First-principles data

At the r2SCAN meta-GGA level, a neutral Sb interstitial in Co2Sb3 [R-3c] (30-atom cell) (remark: doubtful: the average over energy may be far from the value at the Fermi level itself, and can even change the other way) shows an electronic density of states near the Fermi level (within about 0.4 eV) of 0.620 states/eV per atom. At the DFT-LDA level, orthorhombic Ga2HgZn3V2 [Fmmm] shows an electronic density of states near the Fermi level (within about 0.4 eV) of 0.503 states/eV per atom and a mixing enthalpy with respect to P4/mmm VZn2Ga and P4/mmm VHg2Ga of 32.54 meV per atom. According to optB88-vdW, Zn substituting for Si in CsCl-type CoSi [Pm-3m] (1 in 16) (remark: doubtful: it includes the strain energy of another functional's geometry) has an energy of substitution of -0.37 eV. According to HSE06 hybrid DFT, a neutral Se vacancy in Pb3S2Se [P4/mmm] (24-atom cell) has a calculated largest energy gap near the Fermi level of 0.332 eV and a calculated HOMO-LUMO gap of 0.332 eV. According to r2SCAN meta-GGA, SnSi3 [C2/m] has an electronic density of states near the Fermi level (within about 0.4 eV) of 0.164 states/eV per atom. According to r2SCAN meta-GGA, the (010) surface of monoclinic ZrYSe3 [P2_1/m] (5.7 Å slab) has an electronic density of states near the Fermi level (within about 0.2 eV) of 0.434 states/eV per atom. At the r2SCAN meta-GGA level, monoclinic Ga2InB2As5 [Cm] shows a unit-cell parameter a of 6.619 angstrom, a b lattice parameter of 3.821 angstrom and a c of 16.07 angstrom. At the DFT (PBEsol) level, monoclinic GaAlIn8P6Sb4 [C2] (remark: doubtful: it relaxed to a cell whose proportions differ from the given one's by over 8%) shows an atomic volume of 27.7 Å³ per atom. At the HSE06 hybrid DFT level, tetragonal W8Ge2GaSi13 [I4mm] (dopants on nearby sites) (remark: doubtful: it includes the strain energy of another functional's geometry) shows a pair binding energy (negative = bound) of 0.166 eV. At the rev-vdW-DF2 level, 1T-platinum disulphide shows an atomic volume of 18.1 Å³ per atom. When it is measured, the volume is 18.26 Å³/atom (diffraction). According to DFT (PBEsol), Au on the Ni site (Au_Ni) (next to 12 Ni) in hexagonal Ni13Fe3 [P-6m2] (1 out of 39) has an electronic density of states near the Fermi level (within about 0.4 eV) of 1.008 states/eV per atom, a spin polarization around the Fermi energy of -55.89 %, a M_tot per cell of 48.24 μB and a highest spin magnetic moment among all atomic sites of 2.846 μB. According to vdW-DF2, In on the Al site (In_Al) in cubic AlPtFeHf [F-43m] (1 out of 8) (remark: doubtful: it includes the strain energy of another functional's geometry) has an energy of substitution of 1.50 eV. According to r2SCAN meta-GGA, Lu on the Ti site (Lu_Ti) in L12 Rh3Ti (12.5% Lu-doped) has an electronic density of states near the Fermi level (within about 0.4 eV) of 0.856 states/eV per atom. At the HSE06 hybrid DFT level, the (100) surface of tetragonal AlMn2Si [I4/mmm] (3.7 Å slab) shows a work function of 4.15 eV. At the PET-OMat-S (machine-learned potential) level, the (001) surface of orthorhombic CuMo5Nb6 [Immm] (13.5 Å slab) shows a surface energy σ of 2.57 J/m^2. At the HSE06+D3 level, a sheet of NaH3O2 [Pbca] (1 layer) shows a calculated energy band gap of 5.82 eV.